Calculated properties

When RbNa<sub>2</sub>P (R-3m, No. 166) (on the lattice of RbNa2As) is calculated with BEEF-vdW (remark: doubtful: the gap is so narrow that the bands may be crossed or inverted), the computed band gap is 0.1 eV.
We ran HISS on TiMnPt<sub>2</sub> (I4/mmm, No. 139) and found that its computed band gap is 0.0 eV.
When In<sub>3</sub>GaN<sub>4</sub> (I-42m, No. 121) (+1% biaxial strain in the (001) plane) is calculated with HSE06, the computed band gap is 0.9 eV.
We ran HSE06 on InAlB<sub>2</sub>N<sub>4</sub> (Pm, No. 6) (-0.75% uniaxial strain along [001]) and found that its computed band gap is 3.6 eV.
When MgSnSe2 (R-3m) is calculated with HSE06, the computed band gap is 0.7 eV.
When Ga<sub>2</sub>Al<sub>2</sub>PSb<sub>3</sub> (R3m, No. 160) is calculated with MVS, the computed band gap is 0.4 eV.
We ran TM on TaGaSeCl<sub>4</sub> (C2, No. 5) (-2% uniaxial strain along [100]) and found that its computed band gap is 1.7 eV.
We ran r2SCANh on InGa<sub>4</sub>P<sub>2</sub>As<sub>3</sub> (R3m, No. 160) (+2.4% biaxial strain in the (0001) plane, other dimensions held) and found that its computed band gap is 1.2 eV.
When Hf3S5Se (Cm) is calculated with LDA, the computed band gap is 0.7 eV. In the lab, Hf3S5Se (alloy, P-3m1) shows a band gap of 1.73 eV (300 K, optical absorption edge).
We ran AM05 on FeB-type hafnium monosilicide and found that its computed band gap is 0.0 eV.
When Al<sub>3</sub>N<sub>2</sub>As (P6<sub>3</sub>mc, No. 186) is calculated with HSE06, the computed band gap is 0.0 eV.
When SnGe (F-43m) (at 2 GPa) is calculated with PBEsol, the computed band gap is 0.0 eV.
When Ti<sub>3</sub>Mo<sub>3</sub>Si<sub>4</sub> (Amm2, No. 38) is calculated with HSE06, the computed band gap is 0.0 eV.
We ran AM05 on CsRbV<sub>2</sub>N<sub>4</sub> (F-43m, No. 216) (-2% uniaxial strain along [110]) and found that its computed band gap is 0.5 eV.
We ran LDA+SOC on Hf<sub>2</sub>WPd (P4/mmm, No. 123) (+1.5% uniaxial strain along [110]) and found that its computed band gap is 0.0 eV.
When TiSnPtSe<sub>6</sub> (P3m1, No. 156) (+2.4% biaxial strain in the (0001) plane) is calculated with rev-vdW-DF2, the computed band gap is 0.0 eV.
We ran DD-r2SCANH on Cs3Li3Bi2 (R-3m) and found that its computed band gap is 1.7 eV.
When InAl<sub>2</sub>BSb<sub>4</sub> (R3m, No. 160) is calculated with vdW-DF3-opt2, the computed band gap is 0.0 eV.
We ran HSE06 on HfFe<sub>2</sub>Pd<sub>9</sub> (P-3m1, No. 164) (remark: not the ground state) and found that its computed band gap is 0.0 eV.
We ran LDA on Mg2Y (Fd-3m) and found that its computed band gap is 0.0 eV.
We ran MS-PBEl on Nb2WMo4 (R3m) and found that its computed band gap is 0.0 eV.
When ScPt<sub>2</sub>Zn (P4/mmm, No. 123) is calculated with r2SCAN+SOC, the computed band gap is 0.0 eV.
We ran DD-RSH-CAM on K<sub>2</sub>LaYO<sub>4</sub> (P2/m, No. 10) (+3.38% shear strain between [010] and [001]) (remark: doubtful: differences from other cells or methods may come from unequal k-meshes, smearings or other settings) and found that its computed band gap is 6.8 eV.
When La2Al2TeSe3 (Pm) is calculated with optPBE-vdW, the computed band gap is 0.3 eV.
We ran HSE06 on Y<sub>3</sub>TaN<sub>4</sub> (Cmmm, No. 65) and found that its computed band gap is 0.0 eV.
We ran PBEsol on VAu<sub>4</sub> (I4/mmm, No. 139) (+3% biaxial strain in the (001) plane, other dimensions held) and found that its computed band gap is 0.0 eV.
We ran MN12-SX on MgZn<sub>2</sub>Te<sub>3</sub> (P31m, No. 157) and found that its computed band gap is 2.2 eV.
We ran r2SCAN on Ca<sub>2</sub>CoPt<sub>3</sub> (R-3m, No. 166) (remark: not the ground state) and found that its computed band gap is 0.0 eV.
We ran DD-r2SCANH on CdCl<sub>2</sub> (cadmium dichloride) (P3m1, No. 156) and found that its computed band gap is 6.5 eV. Experiment gives CdCl2 (R-3m) a band gap of 6.4 eV (single crystal, near-normal-incidence reflectance).
When tetragonal YOF (P4/nmm) is calculated with B3LYP, the computed band gap is 6.9 eV. Experiment gives YOF (R-3m) a band gap of 7.2 eV (powder).
We ran OFR2 on Sr<sub>2</sub>TaNbO<sub>7</sub> (Cm, No. 8) and found that its computed band gap is 4.3 eV.
When Ta<sub>3</sub>NbSe<sub>8</sub> (R-3m, No. 166) is calculated with r2SCAN+rVV10, the computed band gap is 0.0 eV.